Q: What does r²SCAN give for NaMgF3 (R3c, no. 161)?
A: The mass density is 3.05 g/cm³, the signed distance to the hull of all other phases (positive above) is 11 meV/atom and the cohesive energy per atom is 4.59 eV/atom.
Experimentally, NaMgF3 (orthorhombic perovskite, Pnma) has a density of 3.058 g/cm³ (298 K).

Q: What does r2SCAN+rVV10 give for K2NiF6 (Fm-3m)?
A: The E_form is -2.53 eV/atom.
Experimentally, K2NiF6 (Fm-3m) has a formation enthalpy of -1963 kJ/mol (at 298 K, by solution calorimetry).

Q: What does r²SCAN give for ThTc2 (Fd-3m, no. 227)?
A: The volume per atom is 19.4 Å^3/atom.

Q: What does r²SCAN give for Sn2SbTe2 (I4/mmm, no. 139)?
A: The volume per atom is 31.6 Å^3/atom.

Q: What does r²SCAN give for CaPdGa (Pnma)?
A: The elastic shear modulus is 18 GPa and the Young's modulus is 49 GPa.

Task: estimate the r2SCAN, for the best-conducting or the mean polarisation result for Ti5Tc2Zn (P4/mmm, no. 123) (wavelength: 633, thickness: 10).
Answer: lowest plasmon excitation energy (polarization-averaged or polarized along the best-conducting direction) 15.26 eV

Task: estimate the r²SCAN result for Ta3C2N (R-3m, no. 166).
Answer: mass density 14.72 g/cm³, signed distance to the hull of all other phases (positive above) 42 meV/atom, cohesive energy per atom 8.18 eV/atom and electronic density of states at the Fermi level N(E_F) 0.27 per eV per atom

Q: What does r2SCAN+rVV10 give for HgZnAsO4 (P-1, no. 2)?
A: The magnetic moment is 0.00 μ_B/atom.